{"formula": "Cs3KAg2P2", "sg": "Pm, #6", "xc": "PET-OMat-S+D3(BJ) (machine-learned potential)", "volume [Å³ per atom]": 33}
{"formula": "SnGe", "sg": "P3m1, #156", "case": "1.5 GPa", "xc": "r²SCAN-L", "computed band gap [eV]": 0.0}
{"formula": "Y5Pb2O12", "sg": "C2/m, #12", "case": "cell parameters taken from Y5Ge2O12", "xc": "DFT-r2SCAN", "lowest optical phonon at the zone centre (negative if imaginary) [cm⁻¹]": 51.82}
{"formula": "LiNbO3-type MgTiO3", "sg": "R3c", "case": "-0.5% uniaxial strain along [0001]", "xc": "rigid-ion Morse (force field)", "volume [Å³ per atom]": 10, "observed": "unstrained MgTiO3 (R-3): volume 10.26 Å³/atom (diffraction)"}
{"formula": "RbCdInBr6", "sg": "P312, #149", "xc": "r²SCAN+D3(BJ)-ATM", "computed band gap [eV]": 3.3}
{"formula": "Sr2MnSnO6", "sg": "I4/m, #87", "xc": "DFT-HSE06", "largest spin moment on one atom [μB]": 2.731}
{"formula": "Mo3Si4", "sg": "I4/mmm, #139", "xc": "DFT-HSE06", "formation energy [eV per atom]": -0.5}
{"formula": "VRh", "sg": "P2/m", "case": "+2% biaxial strain in the (001) plane", "xc": "vdW-DF3-opt2", "density of states within about 0.2 eV of the Fermi level [states/eV per atom]": 0.794, "energy relative to the unstrained cell [meV/atom]": 14.03, "mean in-plane stress, positive in tension [GPa]": 7.873}